First-principles data

compound & symmetry & system & functional & remark & result & observed \\
\hline
C$_{12}$H$_{28}$NiP$_2$Se$_4$ & P2$_1$/c, no. 14 & - & DD-RSH-CAM & - & calculated electronic band gap 5.75 eV & - \\
CuMgS$_2$ & P3m1, no. 156 & - & SCAN+rVV10 & - & E$_f$ -0.89 eV atom⁻¹ & - \\
cubic double perovskite TaBiBa$_2$O$_6$ & - & at 10 GPa & hybrid DFT (HSE06) & - & volume per atom 14.9 Å³ per atom & - \\
MnBa$_2$B$_2$O$_6$ & C2/m, no. 12 & NSP calculation & MS1 & doubtful: the cell isn't fully relaxed & energy relative to the FM-initialized state 2376 meV per Mn atom & - \\
Bi$_2$SnAgTe$_4$ & P2/m, no. 10 & - & WC & - & DOS near E$_F$ (about ±0.2 eV) 0.599 states/eV per atom & - \\
SnZnSSe & P63mc & - & vdW-DF-C09 & - & volume per atom 27.5 Å³ per atom & - \\
Y$_2$Cd$_3$O$_6$ & R3m, no. 160 & - & MACE-MPA-0 (machine-learned potential) & - & volume per atom 16.5 Å³ per atom & - \\
ScBN$_2$ & P$\bar{6}$m2, no. 187 & - & MACE-MPA-0 (machine-learned potential) & doubtful: it includes the strain energy of another functional's geometry & E$_f$ 0.00 eV atom⁻¹ & - \\
Cr$_3$MnTe$_4$ & P$\bar{4}$2m, no. 111 & - & PET-OMat-S (machine-learned potential) & - & E$_f$ 0.05 eV atom⁻¹ & - \\
Pb$_2$Ta & P6$_2$22, no. 180 & - & PET-MAD-S 1.6 (machine-learned potential) & - & volume per atom 23.1 Å³ per atom & - \\
NiAs-type NbS & P63/mmc & - & LAK & - & DOS near E$_F$ (about ±0.2 eV) 0.648 states/eV per atom; mean Fermi velocity ⟨v$_F$⟩ 5.533 10⁵ m/s & - \\
TaNbN2 & P-3m1 & +1.5% biaxial strain in the (11-20) plane & AM05 & - & DOS near E$_F$ (about ±0.2 eV) 0.240 states/eV per atom; energy relative to the unstrained structure 9.452 meV per atom; direction-averaged in-plane stress σ$_{ip}$ (positive for tension) 9.870 GPa & - \\
C$_8$H$_{20}$Cu$_2$I$_2$N$_4$S$_4$ & P$\bar{1}$, no. 2 & +0.75% equibiaxial strain in (010) & r²SCAN+D3(BJ) & - & volume per atom 12.2 Å³ per atom & unstrained C8H20Cu2I2N4S4 (P-1): volume 12.75 Å³/atom (296 K, diffraction) \\
PbSn2HgSe4 & Cmmm & - & TM & doubtful: it includes the strain energy of another functional's geometry & relative energy vs. P2/m ordering -2.421 meV per atom & - \\
Nb$_4$Li$_4$SO$_7$ & Cm, no. 8 & +0.75% equibiaxial strain in (001) & hybrid DFT (HSE06) & - & calculated minimum direct band gap 2.253 eV & - \\
D019 Fe3Ge & P63/mmc & spins parallel & DFT-PBEsol & - & spin polarisation in the vicinity of the Fermi level -26.12 %; maximum spin magnetic moment on a single atom 2.060 μ_B & Fe3Ge (hexagonal kagome, Mn3Sn type, P63/mmc): ordered moment 2 μB (for Fe) \\
C$_6$H$_8$N$_2$O$_2$ & P2$_1$/c, no. 14 & - & DFT (LDA) & - & calculated electronic band gap 2.27 eV & - \\
Al$_2$IrCoBe$_8$ & P$\bar{4}$m2, no. 115 & - & mBJ & - & calculated electronic band gap 0.30 eV & - \\
BiAlSe & Pnma, no. 62 & lattice fixed to that of AlBiTe & GW (G₀W₀@HSE06) & - & calculated electronic band gap 1.90 eV & - \\
VW$_3$Se$_8$ & P$\bar{6}$m2, no. 187 & (10$\bar{1}$0)-plane biaxial strain: +1.6%, cell clamped out of plane & r²SCAN+D3(BJ) & - & maximum spin magnetic moment on a single atom 1.095 μ_B & - \\
Sc$_2$CaO$_4$ & Fd$\bar{3}$m, no. 227 & - & DFT (r2SCAN) & - & volume per atom 13.3 Å³ per atom & Sc2CaO4 (Pnma): volume 12.20 Å³/atom (diffraction) \\
Cu$_3$Pt & Pmm2, no. 25 & uniaxial strain ∥ [010]: -2% & DFT (r2SCAN) & - & DOS near E$_F$ (about ±0.2 eV) 0.304 states/eV per atom; mean Fermi velocity ⟨v$_F$⟩ 6.681 10⁵ m/s; energy relative to the unstrained structure 3.953 meV per atom; applied uniaxial stress (σ > 0 for tension) -4.688 GPa & - \\
Cs2GeCl3Br & I4mm & on the lattice of Cs2SnCl3Br & hybrid DFT (HSE06) & - & calculated electronic band gap 2.69 eV & - \\
TiGaInScO$_6$ & R3, no. 146 & - & hybrid DFT (HSE06) & - & volume per atom 11.2 Å³ per atom & - \\